Within r2SCAN+rVV10, Na3Y2PaSe6 (space group C2/m) is found to have a net magnetic moment μ of 0.00 Bohr magnetons per atom.

Within r2SCAN, Y4AuCSb (space group Cmcm, No. 63) is found to have a DOS(E_F) of 0.30 per eV per atom.

Within r2SCAN, Mn2VGa (space group P4/mmm, No. 123) is found to have an unscreened intraband plasma energy of 3.77 eV, a smallest principal value of unscreened ħω_p of 3.53 eV, a lowest plasmon frequency of 15.87 eV, a solar-weighted absorptance of an optically thick sample of 48 %, a visible light transmittance of a 10 nm film of 23 % and a width of the hyperbolic region of 0.00 eV.

Within r2SCAN+U, CsRbNpBr6 (space group P-31c, No. 163) is found to have a ⟨q_Bader⟩(Cs) of 0.88 e, a ⟨q_Bader⟩(Rb) of 0.88 e, a ⟨q_Bader⟩(Np) of 2.19 e and a ⟨q_Bader⟩(Br) of -0.66 e.

VRh3 (space group Pmmn, No. 59) was studied in r2SCAN, where its atomic volume equals 13.4 Å³/atom. As measured, VRh3 (Pm-3m) has a volume of 13.55 Å³/atom (diffraction).

Within r2SCAN, Pt3Cu5 (space group Cmmm, No. 65) (remark: metallic, and in good metals electrons carry most of the heat) is found to have a bulk modulus divided by modulus of rigidity of 3.37, a speed of longitudinal sound waves of 4.43 km s⁻¹, a transverse wave speed c_T of 2.04 km s⁻¹, an average sound velocity of 2.30 km s⁻¹, a Debye temperature of 291 K and a minimum lattice contribution to the thermal conductivity of 0.86 W m⁻¹ K⁻¹.

Within r2SCAN, FeCoIrAl (space group F-43m, No. 216) is found to have a volume dependence of the magnetic moment, ∂ln m/∂ln V of 0.28 and a K of 218 GPa.

Rh3PtGa2 (space group P2/m) was studied in r2SCAN, where its ⟨q_Bader⟩(Rh) equals -0.32 e, its ⟨q_Bader⟩(Pt) equals -0.42 e and its ⟨q_Bader⟩(Ga) equals 0.69 e.